Computed values

Compound & Space group & Case & Method & Calculated bandgap energy [eV] & expt. \\
\hline
orthorhombic MgS$_{2}$O$_{7}$ & P2$_{1}$2$_{1}$2$_{1}$, #19 & start: r²SCAN & GW (G0W0@r2SCAN) & 9.81 & - \\
NaGeCl3 & P63 & - & rev-vdW-DF2 & 3.17 & - \\
tetragonal InSn$_{2}$I$_{5}$ & I4/mcm, #140 & - & HSE06 & 1.83 & - \\
FeCr(BO3)2 & R-3 & - & r²SCAN & 0.99 & - \\
trigonal BaGaSn & P3m1, #156 & - & r²SCAN & 0.00 & - \\
rhombohedral ordered Sn$_{0.5}$Ge$_{0.5}$Te & R3m, #160 & - & HSE06 & 0.57 & - \\
tetragonal NaYVO$_{4}$ & P$\bar{4}$2$_{1}$m, #113 & - & HSE06 & 3.03 & - \\
Lu3GaO6 & P21/c & - & HSE06 & 6.15 & - \\
LiLaSiS4 & Ama2, no. 40 & - & HSE06 & 3.56 & band gap 3.71 eV \\
cubic Ra$_{2}$CdH$_{6}$ & Fm$\bar{3}$m, #225 & - & HSE06 & 2.67 & - \\
orthorhombic BaLa$_{2}$ThSe$_{6}$ & Pmc2$_{1}$, #26 & - & G0W0 with spin-orbit coupling & 1.98 & - \\
tetragonal Tl$_{2}$HgSnS$_{4}$ & I$\bar{4}$2m, #121 & - & HSE06 & 1.60 & - \\
cubic Ba$_{3}$PbBr$_{8}$ & Pm$\bar{3}$m, #221 & - & r2SCAN+rVV10 & 3.77 & - \\
orthorhombic Li$_{3}$LuF$_{6}$ & Pmn2$_{1}$, #31 & - & r²SCAN & 8.21 & - \\
monoclinic Te$_{4}$O$_{11}$F$_{2}$ & C2, #5 & - & r²SCAN & 1.54 & - \\
tetragonal EuOBr & P4/nmm, #129 & - & r2SCAN+rVV10 & 0.00 & - \\
orthorhombic NaTlS$_{2}$ & Pna2$_{1}$, #33 & - & HSE06 & 2.07 & - \\
hexagonal CsTi$_{3}$Bi$_{5}$ & P6/mmm, #191 & - & PBEsol & 0.00 & - \\
ilmenite-type ZnTiO3 & R-3 & - & r2SCAN+U & 3.57 & band gap 3.1 eV \\
orthorhombic ordered Bi$_{2}$Se$_{1.5}$S$_{1.5}$ & Pmn2$_{1}$, #31 & - & HSE06 & 1.60 & - \\
InCl & Fm-3m & - & HSE06 & 2.01 & - \\
monoclinic CaMnO$_{2}$ & P2$_{1}$/m, #11 & - & r2SCAN+U & 2.94 & - \\
ReOF2 & Cc & - & r²SCAN & 0.98 & - \\
tetragonal Na$_{4}$SrSI$_{4}$ & P4/nmm, #129 & - & r²SCAN & 3.39 & - \\